Calculated properties

- As1 Hg2 P3 (P21), temperature: 600, bands: hse06, carriers: holes, doping: 19: phonons at Γ and the response to a field (r2SCAN+rVV10) static dielectric constant εs (AMSET input) 16.6, effective POP energy 11 meV
- Cu1 Li1 Pb1 Rh2 Sn1 Zr2 (R3m): DFT-HSE06 computed Eg (direct) 0.83 eV
- As1 P1 (P3m1): DFT-HSE06 computed Eg (direct) 2.43 eV, bandgap calculated with spin–orbit coupling (SOC) 0.95 eV [lab value: As1 P1 (alloy, Cmce): band gap 0.23 eV (FTIR absorption); P0.5As0.5 (alloy, Cmce): band gap 0.26 eV (absorption edge from polarised infrared reflection)]
- Cu1 Ni3 P8 (P2/m), non-spin-polarized: DFT-r2SCAN E_form -0.29 eV per atom
- NiInCr4S8 (F-43m): DFT-r2SCAN crystallographic density Dx 4.18 g/cm3, energy above the convex hull of competing phases -26 meV per atom, cohesive energy (E_coh) 4.13 eV per atom
- B6 Mg3 Ni20 (Fm-3m): r2SCAN, harmonic lowest zone-center optical phonon frequency from r2SCAN (imaginary modes shown as negative) 128 cm⁻¹, ω_max(Γ) (r2SCAN, no LO-TO splitting) 552 cm⁻¹, r2SCAN frequency of the softest cell-doubling mode (imaginary shown as negative) 88 cm⁻¹, softest unstable phonon frequency calculated with the r2SCAN functional (negative, or 0 if there is none) 0 cm⁻¹, r²SCAN maximum phonon frequency ω_max 557 cm⁻¹, average phonon frequency (r2SCAN) 281 cm⁻¹
- Au7 Cs3 (Cmmm): r2SCAN+rVV10 volume per atom 28.2 A^3/atom
- stannite Cu2CdSiTe4 (I-42m): DFT-HSE06 net spin moment 0.00 Bohr magnetons per atom
- B6 Ni1 Sc4 (Cmmm): DFT-r2SCAN E_form -0.77 eV per atom
- Cu3 S2 Se1 (R-3m): DFT-r2SCAN crystallographic density Dx 5.15 g/cm3, energy above the convex hull of competing phases 2 meV per atom, cohesive energy (E_coh) 3.61 eV per atom, density of states at the Fermi energy 0.65 per eV per atom
- antiperovskite Sc3InB (Pm-3m): DFT-r2SCAN crystallographic density Dx 4.21 g/cm3, energy above the convex hull of competing phases 83 meV per atom, density of states at the Fermi energy 0.83 per eV per atom
- L10 PdZn (P4/mmm): phonons alone in PBEsol, at 300 K electron mean free path λ (300 K) 33.1 nm
- vanadium(IV) oxide (310) (I4/m): DFT-r2SCAN surface energy 0.52 J/m2
- Br1 Cd1 Cl1 (R3m): HSE06+D3 computed band gap 4.24 eV
- lanthanum disilicide (P6/mmm): DFT-PBEsol volume per atom 20.9 A^3/atom
- Bi2 F4 S1 (11-23) (R-3m): r2SCAN+rVV10 surface energy 0.58 J/m2
- Dy1 Ir3 Mg2 (P-3m1): DFT-PBEsol E_form -0.39 eV per atom
- Cu2 Y1 Zn1 (P63/mmc): DFT-r2SCAN E_form -0.28 eV per atom
- AlSbO4 (P2/c): DFT-r2SCAN volume per atom 10.0 A^3/atom
- H4 I5 In4 N1 (Cmm2): r2SCAN+rVV10 net spin moment 0.00 Bohr magnetons per atom
- Pt1 Sb1 Sr1 (P-6m2): DFT-r2SCAN electron-phonon resistivity at 300 K 25.8 micro-ohm cm
- Nb3 Ti1 (Immm): DFT-r2SCAN net spin moment 0.00 Bohr magnetons per atom
- Ag6 Ba1 Ge4 Mg2 O12 (C2/m): DFT-r2SCAN volume per atom 13.3 A^3/atom
- Cl1 Cu1 Te2 W1 (P3m1): HSE06+D3 net spin moment 0.00 Bohr magnetons per atom